1. SrZrO3 (strontium zirconate) (Pnma): HSE06@PBE calculated smallest direct gap 5.687 eV
2. ordered K0.5Na0.5I (R-3m), substitutional bromine on the iodine site, on 1 of 14 sublattice sites: PET-OMat-S (machine-learned potential) substitution energy -0.52 eV
3. alpha-LiAlO2 (R-3m), (11-20) surface, 5.6 Å film: PBEsol ionization potential 5.96 eV
4. Zn2SnGeN4 (Pc), neutral missing zinc atom (site 2 of 2), 32 atoms per supercell: PBE net spin moment of the cell 2 μB, largest spin moment on one atom 0.292 μB
5. Pb2SnS2Te (11-20) surface (P3m1), 4.3 Å thick: HSE03 ionization potential 4.94 eV
6. orthorhombic TiNiSi (100) surface, 6.2 Å thick: PBEsol (remark: doubtful: it includes the strain energy of another functional's geometry) surface energy 3.03 J/m²
7. C14 ScOs2, substitutional hafnium on the scandium site, on 1 of 12 sublattice sites: r²SCAN lattice constant a 5.172 Å, lattice constant c 8.570 Å, mean distance from the doped site to its 16 nearest neighbours 3.075 Å, change in volume per atom -0.026 %
8. InAl2N3 (Cmc21), neutral N vacancy (next to 3 Al and 1 In), 24-atom cell, from the pure elements: r²SCAN formation energy 5.05 eV
9. ordered Mg0.5Cd0.5Te (11-20) surface (R3m), 7.0 Å thick: PBE electron affinity 3.65 eV
10. zinc-blende indium bismuthide: LDA volume 36.6 Å³ per atom [experimental value: InBi (P4/nmm): volume 29.88 Å³/atom (diffraction)]
11. In2GaSbAs2 (11-20) surface (P3m1), 8.6 Å thick: PBEsol electron affinity 3.99 eV
12. LaBiOSe2 (P4/nmm), (100) surface, 8.2 Å film: revPBE (remark: doubtful: it includes the strain energy of another functional's geometry) surface energy 0.29 J/m²
13. W3Te2Se4, freestanding sheet: Stillinger-Weber (force field) mean in-plane Young's modulus of the sheet 109.7 N/m
14. BN (boron nitride) (P-6m2), freestanding sheet, 4-layer: LDA calculated band gap 4.17 eV [experimental value: BN (P-6m2): optical gap 6.1 eV (film, 1 layer, 10 K, deep-UV reflectance and photoluminescence)]
15. Y2HfSiO7 (010) surface (Cm), 4.6 Å thick: PBE (remark: doubtful: it includes the strain energy of another functional's geometry) surface energy 1.23 J/m²
16. diamond cubic Si (Fd-3m), (111) surface, 15.7 Å film, hydrogen-capped: rSCAN electron affinity 3.81 eV
17. RbNiCl3 (P63/mmc): PBE largest spin moment on one atom 1.457 μB [experimental value: ordered moment 1.3 μB (for Ni, at a low temperature, by neutron scattering)]
18. CoIrCl6 (C2), freestanding sheet, 1 monolayer: LDA calculated smallest direct gap 0.971 eV
19. YScInN3 (Imm2): LDA hole mass (harmonic mean over directions) 0.608 m_e
20. ZrGeSi (010) surface (Fdd2), 9.1 Å thick: PBE density of states within about 0.2 eV of the Fermi level 0.591 states/eV per atom
21. α-tin monosulfide (110) surface (Pnma), 7.6 Å thick: MS2 calculated band gap 1.07 eV [experimental value: bulk SnS (Pnma): band gap 1.07 eV]
22. ordered Hf0.5Zr0.5O2 (110) surface (I41/a), 5.4 Å thick: vdW-DF-C09 ionization potential 5.26 eV
23. wurtzite aluminum antimonide (10-10) surface, 11.3 Å thick: PBE0@PBE electron affinity 3.29 eV [experimental value: AlSb (zincblende, F-43m): electron affinity 3.65 eV]
24. Ga2TeSe (R3m), sheet, 2 layers: PBE+D3(BJ) cleavage energy 0.33 J/m²
25. Sr3Ir2O7 (Ccce), neutral missing iridium atom, 48 atoms per supercell: PBEsol (remark: doubtful) density of states within about 0.4 eV of the Fermi level 0.599 states/eV per atom
26. Al3N2As (Imm2), (100) surface, 9.9 Å film: r2SCAN+SOC ionization potential 5.38 eV
27. AlGa2N3 (100) surface (Imm2), 4.7 Å thick: SevenNet-l3i5 (machine-learned potential) surface energy 1.91 J/m²
28. GaBi, (110) film, about 9 Å thick, with As for the outermost Bi: LDA (remark: doubtful: the gap is so narrow that the bands may be crossed or inverted) calculated band gap 0.03 eV
29. Mg2Cu3Zn (R-3m), substitutional indium on the zinc site, on 1 of 4 sublattice sites: PBE (remark: doubtful) substitution energy 0.48 eV
30. TaWN2 (Imm2): MACE-MPA-0 (machine-learned potential) volume 10.3 Å³ per atom
31. LaYO3 (lanthanum yttrium oxide) (P3m1), (11-20) slab, 7.6 Å thick: HSE06@PBE ionization potential 5.34 eV
32. CuAl3 (010) surface (R-3m), 7.0 Å thick: PBEsol (remark: doubtful) density of states within about 0.2 eV of the Fermi level 0.358 states/eV per atom